Simulation summary

When HgS3Se3Zn5 [P3m1] is calculated with PET-OMat-S (machine-learned potential), the elastic modulus C44 is 23.61 GPa, the Poisson's ratio (Hill) is 0.300, the longitudinal sound velocity v_l (polycrystalline) is 4.244 km s⁻¹, the polycrystalline transverse sound velocity is 2.266 km s⁻¹ and the elastic Debye temperature θ_D is 265.1 K.

When α-calcium fluoride is calculated with WC, the volume is 13.3 A^3/atom. Experimentally, CaF2 (Fm-3m) has a volume of 13.50 Å³/atom (100 K, diffraction).

When AlInMgSe4 [I-4] (biaxially strained by +1.5% in the (110) plane) is calculated with PBEsol, the total (electronic + ionic) dielectric constant is 9.2.

When Na2SnTe4Zr [P2/m] is calculated with PBEsol (remark: without LO-TO splitting), the highest-frequency Γ mode without LO–TO splitting is 190 cm^-1.

We ran PET-OMAD-S (machine-learned potential) on AgAuBaSe2 [Cmme] and found that its bulk modulus B_0 is 51 GPa.

When Rh3YZr2 [P4/mmm] is calculated with PBEsol, the bulk modulus B_0 is 142 GPa.

When zinc selenate (ZnSeO4) [I41/a] is calculated with SCAN (remark: doubtful: it includes the strain energy of another functional's geometry), the formation energy is -1.00 eV atom⁻¹. Experimentally, ZnSeO4 (phase not stated) has a formation enthalpy of -674 kJ/mol.

We ran SCAN+rVV10 on VWRh6 [P4/mmm] and found that its near-Fermi-level density of states (DOS, window half-width ≈ 0.2 eV) is 0.581 states/eV per atom.

When CdLiRbTe2 [I-4m2] is calculated with PBEsol, the elastic modulus C13 is 11.28 GPa, the elastic modulus C33 is 33.27 GPa, the elastic modulus C44 is 7.46 GPa, the Poisson's ratio (Hill) is 0.280, the longitudinal sound velocity v_l (polycrystalline) is 2.668 km s⁻¹ and the polycrystalline transverse sound velocity is 1.474 km s⁻¹.

When Ge2Ru2SrY [P4mm] is calculated with r²SCAN, the room-temperature resistivity is 95.5 μΩ-cm.

We ran PET-OMat-S (machine-learned potential) on Cu3GaIn2O6 [C2/m] and found that its modulus of rigidity (Hill average) is 45.07 GPa, its modulus of elasticity (Hill average) is 121.0 GPa, its Poisson's ratio (Hill) is 0.342, its longitudinal sound velocity v_l (polycrystalline) is 5.530 km s⁻¹, its polycrystalline transverse sound velocity is 2.711 km s⁻¹ and its elastic Debye temperature θ_D is 383.3 K.

When AgBHg2Se4 [I-4] is calculated with LDA, the modulus of rigidity (Hill average) is 19.41 GPa, the modulus of elasticity (Hill average) is 53.30 GPa, the elastic modulus C11 is 87.46 GPa, the elastic modulus C12 is 61.27 GPa, the elastic modulus C13 is 61.46 GPa and the elastic modulus C33 is 85.34 GPa.